Formula  Space group  measured  Functional  V/N [Å3/atom]
CaCo2P2  I4/mmm, no. 139  -  PBE  14.3
Y3In3AlGaN8  Cm, no. 8  -  SevenNet-0+D3(BJ) (machine-learned potential)  12.5
AgGaNBr  R3m, no. 160  -  PET-MAD-S 1.6 (machine-learned potential)  17.3
ordered Sc0.5Al0.5N  P4/mmm, no. 123  -  PBE  10.2
WMo6  C2/m  -  PBE  15.9
ordered CdTe0.75Se0.25  P-43m, no. 215  -  PBE  34.6
beryllium aluminate  P2_1/m, no. 11  BeAl2O4 (Pnma): volume 8.14 Å³/atom (diffraction)  r²SCAN  10.3
sodium chloride  -  volume 22.43 Å³/atom (298 K, diffraction)  LDA  20.6
ordered Sc0.75In0.25N  C2/m, no. 12  -  PET-OMat-S (machine-learned potential)  11.9
SnO2  P-3m1  SnO2 (P42/mnm): volume 11.91 Å³/atom (diffraction)  PBE+D3(BJ)  13.7
Cs2PbGeI4Br2  I4/mmm, no. 139  -  PBEsol  41.5
PdSe2  Pa-3  PdSe2 (Pbca): volume 21.20 Å³/atom (diffraction)  PBEsol  19.4
cubic strontium stannate  Pm-3m, no. 221  SrSnO3 (Pnma): volume 13.07 Å³/atom (diffraction)  PBE+D3(BJ)  13.9
lanthanum scandate  C2/m, no. 12  LaScO3 (Pnma): volume 13.31 Å³/atom (diffraction)  PBEsol  16.0
ordered Hf1.5Zr0.5MoN3  R3, no. 146  -  PBEsol  11.1
ordered Sn0.25Si0.75  Fmm2, no. 42  -  PBEsol  24.5
AlGa3As4  Cm  -  PBEsol+D3  22.8
LaYTa2O8  C2, no. 5  -  PBEsol  12.8
W2C  Pbcn  -  PET-OMAD-S (machine-learned potential)  12.3
PdNiSi2  Pmn21  -  MACE-MPA-0 (machine-learned potential)  13.5
cubic perovskite strontium titanate  -  volume 11.85 Å³/atom (diffraction)  rigid-ion Morse (force field)  12.1
LaY3O4I4  I4mm, no. 107  -  PBE+D3(BJ)  24.0
VSn2PtS8  P2, no. 3  -  PBE+D3(BJ)  20.0
Fe2ZnGe  P4/mmm, no. 123  -  PET-OMat-S (machine-learned potential)  12.1